At the PBEsol level, the (010) surface of RhCuAl2 (space group C2/m) (4.3 Å film) shows a density of states within about 0.2 eV of the Fermi energy of 0.740 states/eV per atom. According to PBEsol, Al2S3 (space group R-3c) has a length of lattice vector a of 6.022 Å and a c-axis lattice parameter of 16.30 Å. At the LDA level, germanium on the carbon site (next to 1 Nb, 4 Ta and 1 Ti) in TiTa2NbC4 (space group Cmmm) (6.25% Ge-doped) shows a density of states within about 0.4 eV of the Fermi energy of 0.331 states/eV per atom. According to PBE+D3(BJ), a neutral tellurium vacancy in WSTe (space group P-6m2) (24-atom simulation cell, with respect to the elemental phases) has a defect formation enthalpy ΔHf of 1.84 eV. According to PBE+D3(BJ), aluminum on the gallium site (site 1 of 8) in In2Ga8As5Sb5 (space group P1) (1 in every 16 substituted) has a theoretical ε(lowest unoccupied) − ε(highest occupied) of 0.000 eV. According to LDA, a 2D sheet of WMo2S6 (space group Cm) (1L nanosheet) has an ionization potential (IP) of 6.14 eV. According to PBE, NbW (space group P21/m) has a density of states within about 0.2 eV of the Fermi energy of 0.675 states/eV per atom. At the AM05 level, NaLiTi4O8 (space group F-43m) shows a density of states within about 0.4 eV of the Fermi energy of 0.332 states/eV per atom, a max. Γ phonon freq. (computed cell) of 676.4 cm⁻¹ and an E_mix (ref. LiTi2O4 and NaTi2O4, both I41/amd) of 6.609 meV atom⁻¹. At the PBE level, FeB-type TiSi (001) (slab thickness = 7.5 Å) shows an E_surf of 2.42 J m-2. According to rev-vdW-DF2, Se (space group P3121) has a volume per atom of 25.2 Å³ per atom. When it is measured, the volume is 26.10 Å³/atom (diffraction). According to LDA, Ta4CN (space group P21/m) has a density of states within about 0.4 eV of the Fermi energy of 0.366 states/eV per atom. At the PBEsol level, a neutral Si vacancy (site 1 of 3) in Sn2CSi5 (space group Cmm2) (32-atom cell, from the pure elements) shows a defect formation enthalpy ΔHf of 0.80 eV. At the r2SCAN level, Na4SSe (101) (space group P4/mmm) (slab thickness = 3.8 Å) shows an E_vac − E_CBM of 1.37 eV. At the LDA level, YSc2AlN4 (space group Pmmm) shows a shear modulus (VRH average) of 146.6 GPa, an isotropic Young's modulus in the Voigt–Reuss–Hill (VRH) scheme of 358.9 GPa, a max. Γ phonon freq. (computed cell) of 650.5 cm⁻¹, a νH of 0.224, a speed of sound (longitudinal, polycrystalline) of 9.170 km s⁻¹ and a polycrystalline shear wave velocity of 5.468 km s⁻¹. According to PBE, the (101) surface of KInTe2 (space group I4/mcm) (5.7 Å film) has an E_vac − E_CBM of 2.66 eV. According to PBEsol, a 2D sheet of Pt2SSe3 (space group P2/m) (2 monolayers) (remark: doubtful) has a density of states within about 0.2 eV of the Fermi energy of 0.161 states/eV per atom. According to GW (G0W0 from PBE), CuAu-ordered GaAlAs2 (space group P-4m2) has a theoretical band gap of 1.70 eV. According to PBEsol, WIrO4 (space group P-421m) has a density of states within about 0.4 eV of the Fermi energy of 0.458 states/eV per atom. At the HSE06@PBE level, the (100) surface of Al5PAs4 (space group Imm2) (6.0 Å film) shows an ionization potential (IP) of 5.80 eV. According to PBEsol, a 2D sheet of α-MoCl3 (space group C2/m) (2 monolayers) has a maximum spin magnetic moment on a single atom of 0.756 Bohr magnetons. According to PBEsol, SnSiGe2 (010) (space group Fmm2) (H-terminated 4.9 Å slab) has a distance between the slab's top and bottom atomic planes, not counting H of 3.542 Å and a smallest separation between two non-hydrogen atoms of 2.418 Å. According to PBE, CuMnSe2 (11-20) (space group R-3m) (slab thickness = 7.4 Å) has a density of states within about 0.2 eV of the Fermi energy of 0.338 states/eV per atom, a degree of spin polarisation around EF of 99.64 % and a maximum spin magnetic moment on a single atom of 4.067 Bohr magnetons. At the WC level, CdZnTe2 (11-20) (space group P3m1) (slab thickness = 11.3 Å) shows an ionization potential (IP) of 5.36 eV. According to PBE0@PBE, a 2D sheet of Ga4TeSe2S (space group P2/m) (1L nanosheet) has a theoretical smallest valence-to-conduction band gap at the same k-point of 2.918 eV.